CoPt3 (space group Pm-3m), (111) surface, 8.8 Å film by DFT-PBEsol → surface energy 1.94 J/m²
hexagonal CaOSZn (space group P63mc), (11-20) surface plane, 7.5 Å thin film by HSEsol → computed smallest direct gap 3.972 eV [measured: bulk CaOSZn (P63mc): band gap 4.27 eV (powder, diffuse reflectance)]
monoclinic Ge4Pd2Sr3 (space group C2/m) by DFT-PBEsol (remark: without LO-TO splitting) → highest zone-center phonon frequency 249 cm⁻¹
orthorhombic PtSi2Ti (space group Pmn21), substitutional Ga on the Si site (Ga_Si) (next to 4 Pt, 3 Si and 3 Ti), on 1 of 16 sublattice sites by r²SCAN+D3(BJ)-ATM (remark: doubtful: it includes the strain energy of another functional's geometry) → substitution energy -0.33 eV